At the r2SCAN level, Be2Y2SiO7 (space group P-421m) shows a volume of 10.5 Å³ per atom. Experimentally, it has a volume of 10.50 Å³/atom (diffraction).
According to vdW-DF3-opt1, a neutral Ag vacancy in YAg4Al8 (space group C2/m) (26-atom cell, from the pure elements) (remark: doubtful: it includes the strain energy of another functional's geometry) has a defect formation energy of 0.20 eV.
According to r2SCAN+D3(BJ), a neutral Ga interstitial in Pt3GaO8 (space group R-3m) (24-atom cell) has a largest shift of a host atom of 0.265 Å.
At the r2SCAN level, tetragonal Al2PtCo2IrTi2 (space group No. 115) shows an energy of formation of -0.90 eV per atom.
According to LAK, MgSc2Se4 (space group P-42m) has a volume of 30.0 Å³ per atom.
At the optB88-vdW level, S substituting for Te (site 1 of 4) in trigonal Ta2ZrHfTe8 (space group No. 164) (substituted fraction x = 1/24) shows a density of states within about 0.4 eV of the Fermi level of 0.478 states/eV per atom.
At the PBEsol level, monoclinic InPt2Ca2(100) (space group No. 15) (9.7 Å thick layer) shows a surface energy of 1.12 J/m².
According to r2SCAN, tetragonal W5As4(110) (space group No. 87) (6.8 Å thick layer) has a mean distance to the nearest neighbour of 2.555 Å, a distance between the film's outermost nuclei of 4.885 Å and a shortest distance between two atoms of 2.513 Å.
According to r2SCAN+SOC, monoclinic Pd2Co2Ti3As4 (space group No. 6) has a density of states within about 0.4 eV of the Fermi level of 0.632 states/eV per atom.
At the r2SCAN level, Fe substituting for Al in gamma-AlTi (space group No. 123) (substituted fraction x = 1/16) (remark: doubtful: a missing or small moment may come from starting with too little spin, or none) shows a substitution energy of 1.32 eV.
According to PET-MAD-S 1.6 (machine-learned potential), hexagonal ZnCuY(10-10) (space group No. 189) (6.1 Å thick layer) has a surface energy of 1.55 J/m².
At the HSEsol level, trigonal Ni2TiSi6(10-10) (space group No. 164) (6.4 Å thick layer) (remark: doubtful: it includes the strain energy of another functional's geometry) shows a surface energy of 1.79 J/m².